DFT results

Within PBE, a two-dimensional crystal of tantalum(IV) telluride is found to have a work function of 4.39 eV. orthorhombic InSbSeTe2 (space group Imm2) (at the lattice parameters of BiSbSeTe2) was studied in PBE, where its mean distance to the nearest neighbour equals 3.079 Å and its mean distance from the In site to its 6 nearest neighbours equals 3.170 Å. orthorhombic Mg3Sc3Tl2 (space group Amm2) was studied in MACE-MPA-0 (machine-learned potential) (remark: without LO-TO splitting), where its top optical phonon equals 217 cm⁻¹. Within PET-MAD-S 1.6 (machine-learned potential), tetragonal ordered W0.75Mo0.25O3 (space group P4mm) (+1.5% biaxial strain in (001), no Poisson relaxation) is found to have an energy relative to the unstrained cell of 8.704 meV/atom and a mean in-plane stress, positive in tension of 6.500 GPa. Within r2SCAN, a sheet of PtS2 is found to have a calculated band gap of 2.04 eV. tetragonal CeCu2Ge2 (space group I4/mmm) was studied in PBE, where its net moment equals 0.12 μB per atom. Within PBE, orthorhombic TaTi3Si2Ge2 (space group Pmmm) is found to have a density of states within about 0.2 eV of the Fermi level of 0.620 states/eV per atom. Within PBE+D3(BJ), ZrNbSe4 (space group P-3m1) is found to have a volume of 22.3 Å³ per atom. Within PBEsol, trigonal EuAl2Si2 (space group P-3m1) (remark: doubtful) is found to have a density of states within about 0.2 eV of the Fermi level of 0.664 states/eV per atom and a spin polarisation near the Fermi level of 75.35 %. orthorhombic NbNi3 (space group Pmmn) was studied in LDA (remark: doubtful: it includes the strain energy of another functional's geometry), where its energy of formation equals -0.35 eV per atom. When NbNi3 (Pmmn) is measured, the formation enthalpy is -127.2 kJ/mol (powder, calorimetry). monoclinic ordered Sc0.5Al0.5N (space group C2/m) (uniaxial strain ε = -1% along [001]) was studied in HSE06, where its calculated band gap equals 1.84 eV. orthorhombic Ba2Hf2O5S (space group Pmmm) (at 12 gigapascals) was studied in PBE, where its longest distance from O to its first shell of neighbours equals 2.305 Å and its change in volume equals -7.573 %. AgCuSe (space group Cmcm) (at 20 GPa) was studied in PBEsol, where its volume equals 14.1 Å³ per atom. Experimentally, AgCuSe (Pmmn) at ambient pressure has a volume of 17.57 Å³/atom (diffraction). rhombohedral Ti5V2C2N5 (space group R3m) ((0001) biaxial strain, ε = -3%) was studied in PET-OMAD-S (machine-learned potential), where its volume equals 8.8 Å³ per atom. rhombohedral Zr2NP (space group R-3m) was studied in PET-OMat-S (machine-learned potential) (remark: without LO-TO splitting), where its top optical phonon equals 437 cm⁻¹. tetragonal Cu2AsF (space group P-4m2) was studied in revPBE (remark: without LO-TO splitting), where its top optical phonon equals 254 cm⁻¹. Within PET-OMat-S (machine-learned potential), B2 ScCd (space group Pm-3m) is found to have a shear modulus (Hill average) of 32.51 GPa, a Young's modulus (Hill average) of 83.67 GPa, an elastic constant C11 of 85.31 GPa, an elastic constant C12 of 55.54 GPa, an elastic constant C44 of 54.45 GPa and a Poisson's ratio (Hill average) of 0.287. Within PBEsol, trigonal HfTa2O6 (space group P-3m1) (at the lattice parameters of HfZr2O6) is found to have a mean distance to the nearest neighbour of 2.171 Å and a mean distance from the Ta site to its 8 nearest neighbours of 2.176 Å. Sn5S4Se (space group I4/mmm) (on the lattice of Pb5S4Se) was studied in rSCAN (remark: doubtful: so small a gap may close between the k-points), where its calculated band gap equals 0.06 eV. In the lab, SnS0.8Se0.2 (alloy, orthorhombic, Pnma) shows a smallest direct gap of 1.2 eV (film, UV-Vis transmission). rhombohedral AlGaO3 (space group R-3) ((0001) biaxial strain, ε = -1.5%) was studied in PBEsol, where its volume equals 9.0 Å³ per atom. monoclinic KCrAs2O7 (space group C2) (-4.5% biaxial strain in (001), no Poisson relaxation) was studied in PBEsol, where its net moment equals 0.27 μB per atom. Cd2SSe (space group R3m) (-1% biaxial strain in the (0001) plane) was studied in PBEsol, where its lowest optical phonon at the zone centre (negative if imaginary) equals 35.55 cm⁻¹. Within PBE, trigonal TiCrN2 (space group P3m1) (uniaxial strain ε = +0.75% along [0001]) is found to have a net moment of 0.55 μB per atom. hexagonal W3AlC2 (space group P63/mmc) was studied in MACE-MPA-0 (machine-learned potential), where its volume equals 12.2 Å³ per atom. tetragonal ordered Sn0.5Ge0.25Si0.25 (space group P-4m2) (+1% strain along [110], no Poisson relaxation) was studied in LAK, where its calculated smallest direct gap equals 0.162 eV. Within PBEsol, Mn3TeO6 (space group R-3) (-1% uniaxial strain along [11-20]) is found to have a volume of 12.0 Å³ per atom. Measurements on unstrained Mn3TeO6 (R-3) find a volume of 12.11 Å³/atom (293 K, diffraction). tetragonal PbSrTi2O6 (space group P4mm) was studied in PBEsol, where its density equals 6.724 g/cm³, its mean distance to the nearest neighbour equals 2.055 Å, its lattice constant a equals 3.898 Å, its lattice constant c equals 7.906 Å and its mean distance from the Pb site to its 12 nearest neighbours equals 2.791 Å. Within PBE, monoclinic ordered Sc0.5In0.125Al0.375N (space group C2/m) (uniaxial strain ε = -0.5% along [100]) is found to have a volume of 10.6 Å³ per atom. Within LDA, trigonal ordered CdSe0.5Te0.5 (space group P3m1) is found to have a lowest optical phonon at the zone centre (negative if imaginary) of 27.19 cm⁻¹. cubic praseodymium(III) nitride (space group Fm-3m) was studied in LDA, where its net moment equals 0.88 μB per atom. MoB (space group I41/amd) (+3% biaxial strain in the (100) plane) was studied in PET-OMAD-S (machine-learned potential), where its volume equals 10.6 Å³ per atom. Measurements on unstrained MoB (I41/amd) find a volume of 10.23 Å³/atom (diffraction). Within LDA, orthorhombic ordered Si0.5Ge0.5 (space group I212121) is found to have a calculated band gap of 0.38 eV. Experiment gives Si0.5Ge0.5 (alloy, amorphous) an optical gap of 1.43 eV (film, hydrogenated a-Si,Ge:H, about 50 at.% Ge, magnetron sputtered, Tauc plot).